r2SCAN+rVV10 and r2SCAN gives CdZn2Te3 (Cc) a stiffness coefficient c11 of 81.1 GPa, a stiffness coefficient c12 of 35.8 GPa, a stiffness coefficient c13 of 29.8 GPa, a stiffness coefficient c22 of 81.8 GPa, a stiffness coefficient c23 of 30.2 GPa and a stiffness coefficient c33 of 85.3 GPa. r2SCAN+U and HSE06 gives SmFe3(BO3)4 (R32) (remark: signs depend on the cell's orientation) a d11 coefficient of -10.8 pC/N and a d14 coefficient of 19.4 pC/N. r2SCAN+U and HSE06 predicts that Sr2ScWO6 (R-3) has a centre of the most intense infrared absorption band of 576 cm⁻¹, an integrated molar absorption coefficient of the strongest IR band of 2901 km/mol, a combined IR intensity of all vibrational modes of 12663 km/mol and a frequency of the highest polar LO mode of 733 cm⁻¹. HSE06 + SOC predicts that Ga2AlAsTe3 (Cm) has an intrinsic Seebeck coefficient at 600 K of -249 uV/K and an intrinsic Seebeck coefficient at 900 K of -193 uV/K. HSE06 + SOC gives hole-type charge carriers in Sn3TeS8 (R-3m) a thermopower at 600 K for a doping level of 1e+18 cm⁻³ of 697 uV/K, a thermopower at 600 K for a doping level of 1e+19 cm⁻³ of 499 uV/K, a thermopower at 600 K for a doping level of 1e+20 cm⁻³ of 301 uV/K and a thermopower at 600 K for a doping level of 1e+21 cm⁻³ of 106 uV/K. r2SCAN+rVV10 gives Ga2Se2S (Imm2) (calculated at 600 K) a phonon thermal conductivity (κ_ph) of 4.5 W m-1 K-1, a lattice thermal conductivity without isotope scattering of 4.5 W m-1 K-1, a κ_L at 100 nm grain size of 3.2 W m-1 K-1, a thermal diffusivity of the lattice of 2.6 mm²/s, a C_V per unit volume of 1.71 MJ/(m³ K) and a heat-capacity-weighted anharmonic phonon linewidth as a percentage of frequency of 2.3. r2SCAN gives ZnGaAsS (R3m) (at 300 K) a phonon thermal conductivity (κ_ph) of 20 W m-1 K-1, a lattice thermal conductivity without isotope scattering of 21 W m-1 K-1, a κ_L at 100 nm grain size of 8.1 W m-1 K-1, a thermal diffusivity of the lattice of 11 mm²/s, a C_V per unit volume of 1.79 MJ/(m³ K) and a heat-capacity-weighted anharmonic phonon linewidth as a percentage of frequency of 1.4. r2SCAN gives PdGeF6 (R-3) an energy above the convex hull of 0.0 meV per atom, an energy of cohesion of 3.85 eV per atom and a ρ_calc of 4.87 g/cm3. r2SCAN+U gives Sr6Co5O15 (C2) an average second-order on-site IFC of Sr atoms of 118 N/m, an average second-order on-site IFC of Co atoms of 492 N/m and an average second-order on-site IFC of O atoms of 192 N/m. r2SCAN+U and HSE06 gives Pr2NiZrO6 (P21/c) a clamped-ion dielectric permittivity ε(∞) of 4.42, an ε_0 − ε_∞ of 16.0, a real part of the refractive index of 2.10, a birefringence δ of 0.043, a below-bandgap Fresnel reflectance of 0.126 and an electronic contribution to the polarizability of 16.5 Å³ per formula unit. As measured, CrSBr (Pmmn) has a highest zone-centre phonon of 367.5 cm⁻¹ (orthorhombic layered, single crystal, Raman scattering). r2SCAN+rVV10 predicts that CrSBr (Pmmn) (remark: without LO-TO splitting) has a maximum zone-center phonon frequency (no LO-TO splitting) of 362 cm⁻¹. r2SCAN + SOC gives n-type carriers in cubic scandium oxide (Ia-3) a thermopower at 600 K for a doping level of 1e+18 cm⁻³ of -600 uV/K, a thermopower at 600 K for a doping level of 1e+19 cm⁻³ of -403 uV/K, a thermopower at 600 K for a doping level of 1e+20 cm⁻³ of -212 uV/K and a thermopower at 600 K for a doping level of 1e+21 cm⁻³ of -65 uV/K. r2SCAN predicts that BaNbVO6 (P3) (remark: signs depend on the cell's orientation) has an EO coefficient r51 of 4.56 pm/V, an EO coefficient r11 of -3.02 pm/V, an EO coefficient r22 of 2.18 pm/V, an EO coefficient r13 of 1.49 pm/V, an EO coefficient r41 of 0.32 pm/V and an EO coefficient r33 of 0.23 pm/V. r2SCAN predicts that Ca4SmO(BO3)3 (Cm) (remark: signs depend on the cell's orientation) has a d11 coefficient of 2.3 pC/N, a d12 coefficient of 3.2 pC/N, a d13 coefficient of -3.7 pC/N, a d15 coefficient of 6.7 pC/N, a d24 coefficient of 16.7 pC/N and a d26 coefficient of 18.0 pC/N. r2SCAN gives CuZnF6 (R-3) (at 300 K) a median mean free path of heat-carrying phonons of 19 nm, a median velocity of the phonons responsible for heat conduction of 3.0 km/s and a median τ_ph (heat carriers) of 6.1 ps. r2SCAN + SOC predicts that n-type carriers in STAS (Sr3Al3TaSi2O14) (remark: The electrons are so heavy that they may hop rather than move in bands, which the calculation assumes) has a thermopower at room temperature for a doping level of 1e+18 cm⁻³ of -786 uV/K, a thermopower at room temperature for a doping level of 1e+19 cm⁻³ of -587 uV/K, a thermopower at room temperature for a doping level of 1e+20 cm⁻³ of -388 uV/K and a thermopower at room temperature for a doping level of 1e+21 cm⁻³ of -177 uV/K.